{"compound": "BaSe3", "space_group": "Cmcm", "system": "(001) surface, 8.8 Å film", "observed": "bulk BaSe3 (P-421m): band gap 1.6 eV (powder, optical absorption edge)", "method": "r²SCAN+D4", "calculated band gap [eV]": 0.8}
{"compound": "ordered Mo0.125W0.875N", "space_group": "Imm2, no. 44", "method": "r²SCAN+D3(BJ)-ATM", "calculated band gap [eV]": 0.0}